Calculated properties

When Sc5GaN6 in P-62m is calculated with PBEsol, the atomic volume is 12.8 Å³ per atom.
We ran rSCAN on the Bi_{Se} defect (site 1 of 2) in SnPtS2Se2 in P3m1 (1 in 8) (remark: doubtful: it includes the strain energy of another functional's geometry) and found that its energy of substitution is 1.61 eV.
We ran r2SCAN on a (10-11)-oriented CaZn2Sb2 surface in P-3m1 (6.9 Å film) and found that its ionization energy is 4.45 eV.
When KSnO3 in P4mm is calculated with rSCAN (remark: doubtful: it includes the strain energy of another functional's geometry), the ΔHf is -1.32 eV per atom.
When Ca2Mn3O8 in C2/m is calculated with r2SCAN, the lattice parameter a is 11.05 angstrom, the b is 5.833 angstrom, the c is 4.941 angstrom, the ρ is 4.128 g cm⁻³, the average nearest-neighbor distance ⟨dNN⟩ is 1.942 angstrom and the conventional unit-cell parameter β is 109.6 deg. As measured, Ca2Mn3O8 (C2/m) has a = 11.008, b = 5.84, c = 4.937 Å (4 K, neutron powder diffraction, on the paper's own axes).
We ran PBE on Pd substituting for Ni (16-fold site) in HfNi5 in F-43m (1 in 20) (remark: doubtful) and found that its average DOS within approximately ±0.4 eV of the Fermi level is 1.054 states/eV per atom.
When TiO2 in Imma (under +3% of biaxial strain in the (100) plane) is calculated with HSE03, the calculated width of the largest electronic gap close to EF is 3.502 eV and the calculated occupied-unoccupied gap is 3.502 eV. In experiments on unstrained TiO2 (phase not stated), the band gap is 3.0 eV (298 K).
When the V_{Te}[0] defect (site 3 of 8) in NbW3Te8 in Pm (24-atom cell, from the pure elements) is calculated with MACE-MPA-0 (machine-learned potential) (remark: doubtful: it includes the strain energy of another functional's geometry), the energy of formation is 2.17 eV.
When a sheet of MoSeTe in P63mc (3 layers) is calculated with PBE (remark: doubtful), the ionization energy is 5.51 eV.
When a neutral Ge vacancy in Mg2GeSiO6 in R3 (40-atom cell, from the pure elements) is calculated with LDA (remark: doubtful: it includes the strain energy of another functional's geometry), the energy of formation is 11.02 eV.
We ran r2SCAN on CsRbZrF6 in P-3m1 and found that its ΔHf is -3.70 eV per atom.
When the In_{Zn} defect in ilmenite ZnSnO3 (25% In) is calculated with PBEsol, the lattice parameter a is 5.394 angstrom, the c is 14.26 angstrom, the ⟨dNN⟩ (dopant site, 6-fold coordination) is 2.216 angstrom and the lattice volume change on a per-atom basis is 4.558 %.
When the (100) surface of HfO2 in P42/nmc (10.8 Å film) is calculated with PBE, the ionization energy is 5.83 eV.
We ran SCAN on Ti2Cr6CN3 in C2 and found that its calculated band-gap energy is 0.00 eV.
When Co2NiSi6 in P-3m1 is calculated with r2SCAN, the calculated band-gap energy is 0.00 eV.
When the (11-20) surface of ZnSiN2 in P3m1 (7.7 Å film) is calculated with HSE06@PBE, the calculated band-gap energy is 2.46 eV.